RuCoNi [C2/m, monoclinic] by HISS -> calculated band gap 0.00 eV
V11Ir [Immm, orthorhombic] by DFT-PBEsol -> calculated band gap 0.00 eV
ordered Hf0.5Ti0.5S2 [C2/m, monoclinic], ultrathin sheet, 3-layer slab by HSE06+D3 -> calculated band gap 1.19 eV
HgP2 [Pna2_1, orthorhombic], (100) facet, 9.8 Å thick film by GAM -> calculated band gap 1.32 eV
ordered ZnSn0.5Si0.5P2 [C2, monoclinic] by M06-SX -> calculated band gap 2.18 eV
IrPd3 [I4/mmm, tetragonal] by DFT (LDA) -> calculated band gap 0.00 eV
copper(I) iodide [P-3m1, trigonal] by HISS+SOC -> calculated band gap 3.12 eV [lab value: CuI (γ, zincblende, F-43m): band gap 3.12 eV (direct)]
Nb6WPd [I4/mmm], (100) surface, 6.9 Å film by HSE12 -> calculated band gap 0.00 eV
SrPdMnGe2 [I-4m2, tetragonal] by HISS -> calculated band gap 0.00 eV
ordered Hf0.5Zr0.5Ga [I4_1md, tetragonal], (110) facet, 6.8 Å thick film by HISS -> calculated band gap 0.00 eV
ordered HfSi0.5Ge0.5 [P4/mmm, tetragonal] by r²SCAN-L -> calculated band gap 0.00 eV
Ru2CoCuAl2 [P4/mmm, tetragonal] by SG4 -> calculated band gap 0.00 eV
Fr4HgAs2 [C2/m, monoclinic] by hybrid DFT (HSE06) -> calculated band gap 0.70 eV
RbPdF6 [R-3m], (11-20) surface, 7.7 Å film by hybrid DFT (HSE06) -> calculated band gap 0.00 eV
SrPdSi3 [I4mm], (100) surface, 4.3 Å film by hybrid DFT (HSE06) -> calculated band gap 0.00 eV
TaReSi [P-62m, hexagonal], (10-10) facet, 17.8 Å thick film by r²SCAN+SOC -> calculated band gap 0.00 eV [lab value: bulk TaReSi (Ima2): band gap 0 eV (a metal, no gap)]